* YCl3 (yttrium(III) chloride) (C2/m): r2SCAN+rVV10 computed smallest direct gap 5.150 eV
* GaAlNP (Pmm2), biaxially strained by +0.5% in the (001) plane: rSCAN (remark: doubtful: the gap is so narrow that the bands may be crossed or inverted) computed smallest direct gap 0.136 eV
* BaCd2P2 (P-3m1), biaxially strained by -0.8% in the (0001) plane: r2SCAN+D3(BJ) computed smallest direct gap 1.142 eV [experiment: unstrained BaCd2P2 (P-3m1): band gap 1.46 eV (powder, photoluminescence)]
* Pb2ZrTiO6 (PZT 50/50) (Amm2): HSE06 computed smallest direct gap 3.523 eV
* BiSbS3, sheet, +0.8% biaxial strain in its plane: HSE06@PBE computed smallest direct gap 1.685 eV
* ZrPtS2Se2 (P2/m): B3LYP computed smallest direct gap 1.840 eV
* ZrTiO4 (zirconium titanate) (Cmmm): LAK computed smallest direct gap 2.715 eV [experiment: ZrTiO4 (alloy, Pbcn): band gap 3.65 eV (diffuse reflectance at room temperature)]
* Li2ZrWO6 (R3): PBEsol computed smallest direct gap 3.313 eV
* SiGe (P-6m2), uniaxial [11-20] strain of +1%: HSE06 computed smallest direct gap 1.011 eV
* ZnSe (zinc(II) selenide) (P63mc), same cell size and shape as ZnS: HSE06@PBE computed smallest direct gap 3.120 eV [experiment: unstrained ZnSe (wurtzite, P63mc): band gap 2.8 eV]
* In3GaTe2Se2, two-dimensional structure, uniaxial strain ε_yy = -2%, y in-plane and ⊥ shortest lattice vector: PBEsol computed smallest direct gap 1.304 eV
* GeSiO4 (Cmmm), +3% biaxial strain in the (001) plane: r2SCAN computed smallest direct gap 3.708 eV
* SnGeO4 (P21/c): HSE06@PBE computed smallest direct gap 2.438 eV
* AlB3N4 (Pmm2), at a pressure of 2 GPa: GFN1-xTB (tight binding) computed smallest direct gap 1.310 eV
* cubic double perovskite BYNO, biaxially strained by +1% in the (111) plane: LDA computed smallest direct gap 2.835 eV [experiment: unstrained Ba2YNbO6 (Fm-3m): band gap 3.8 eV (powder, diffuse reflectance)]
* Mg3B2O6 (Pnnm), +1.5% biaxial strain in the (010) plane: HSE06@PBE computed smallest direct gap 7.486 eV